Calculated properties

A sulfur-for-oxygen substitution (next to 1 Mn) in Sr4RuMnO8 in Cmmm (1 in 16) was studied in TASK (remark: not the ground state), where its D(E) averaged from about 0.4 eV below to about 0.4 eV above E_F equals 0.110 states/eV per atom, its total spin magnetic moment of the cell equals 13.36 μB and its largest local spin magnetic moment μ_spin equals 3.551 μB.

Au3In3BiSb2 in P3m1 was studied in r2SCAN (remark: doubtful), where its D(E) averaged from about 0.2 eV below to about 0.2 eV above E_F equals 0.385 states/eV per atom.

Within GAM, Ag4HgGe2S7 in Cc (remark: doubtful: it includes the strain energy of another functional's geometry) is found to have an E_f of -0.17 eV/atom.

Within r2SCAN, an indium-for-silicon substitution (site 1 of 3) in ordered Sn0.125Si0.875C in Fmm2 (1 in 14) is found to have a length of lattice vector a of 6.286 Å, a lattice constant b of 12.70 Å, a c of 9.032 Å, an average nearest-neighbor distance at the 4-coordinate dopant site of 2.161 Å and a change in average atomic volume of 3.051 %.

Pb substituting for Ag in AgFeS2 in I-42d (1 in 16) was studied in r2SCAN (remark: doubtful: the moment doesn't fit the electron count, so bands are partly filled on this k-mesh), where its total spin magnetic moment of the cell equals 0.747 μB and its largest local spin magnetic moment μ_spin equals 3.479 μB.

A magnesium-for-zinc substitution in CaPtZnAl2 in I4mm (1 in 9) was studied in LDA (remark: doubtful: it includes the strain energy of another functional's geometry), where its substitution energy E_sub equals 0.74 eV.

stannite Cu2CdGeTe4 was studied in r2SCAN, where its length of lattice vector a equals 6.182 Å and its c equals 11.99 Å. Measurements on it find a = 6.13 Å.

Within HSE06, a (001) slab of Hf2NbC3 in I4/mmm (20.4 Å film) is found to have a workfunction of 3.50 eV.

Within r2SCAN, ordered AgNbSe2.5S0.5 in Amm2 is found to have a crystallographic density D_x of 6.636 g/cm³, a mean nearest-neighbor separation of 2.586 Å, a length of lattice vector a of 8.191 Å, a lattice constant b of 3.523 Å and a c of 14.37 Å.

AgAlTe2 in I-42d was studied in BEEF-vdW, where its average volume per atom equals 32.2 A^3/atom. When it is measured, the volume is 29.31 Å³/atom (diffraction).

Within BLYP, a (110) slab of NbRuNiAl in F-43m (6.4 Å film) is found to have a D(E) averaged from about 0.2 eV below to about 0.2 eV above E_F of 0.734 states/eV per atom.

Within r2SCAN, a (11-20) slab of KUF6 in R-3 (7.7 Å film) is found to have a conduction band minimum below the vacuum level of 4.98 eV.

Within PBEsol, the (001) surface of NbPtAu in Cmcm (9.2 Å film) is found to have a surface energy of 2.13 J/m2.

A neutral hydrogen-site vacancy (next to 1 S) in Cs2H2SSe in P1 (36-atom cell) was studied in PBEsol (remark: doubtful: differences from other cells or methods may come from unequal k-meshes, smearings or other settings), where its largest local spin magnetic moment μ_spin equals 0.577 μB.

Within HSE06, ordered CsBr0.6I0.4 in C2/m is found to have a theoretical max. energy gap near E_F of 4.878 eV and a theoretical HOMO-LUMO gap of 4.878 eV.

Within HSE12s, the (010) surface of Mg6S5Se in C2/m (5.5 Å film) is found to have a conduction band minimum below the vacuum level of 3.65 eV.

Au substituting for Ag (14-fold site) in Ag4Zn3 in P6/mmm (25% Au) was studied in HISS (remark: doubtful: the cells may differ in a second way, such as a distortion that only some of them made, so their differences needn't come from the stated change), where its D(E) averaged from about 0.4 eV below to about 0.4 eV above E_F equals 0.276 states/eV per atom.

Within r2SCAN+D3(BJ)-ATM, the (10-11) surface of Pt4Ag in R-3m (4.8 Å film) is found to have a workfunction of 5.59 eV.

Within r2SCAN, the (10-10) surface of MnCu4In in P63mc (8.4 Å film) is found to have a surface energy of 1.42 J/m2.

Within PBEsol, ordered CuGaTe0.5S1.5 in C2 is found to have an average volume per atom of 20.2 A^3/atom.

WInO4 in P2_1/c was studied in HSE06 (remark: doubtful: it includes the strain energy of another functional's geometry), where its E_f equals -1.76 eV/atom.

Cd6Zn3HgSe2Te8 in Pm was studied in PET-MAD-S 1.6 (machine-learned potential), where its E_f equals -0.57 eV/atom.

Within HSE06, Gd3GaO in Pm-3m is found to have a magnetization M of 4.46 μB per atom.

A neutral oxygen-site vacancy in Mg2SiO4 in I-42d (56-atom cell) was studied in HSE06, where its theoretical max. energy gap near E_F equals 4.322 eV and its theoretical HOMO-LUMO gap equals 4.322 eV. In the lab, undoped Mg2SiO4 (forsterite, Pnma) shows an optical gap of 7.5 eV (single crystal, onset of absorption, possibly excitonic, band gap may be higher, optical transmission).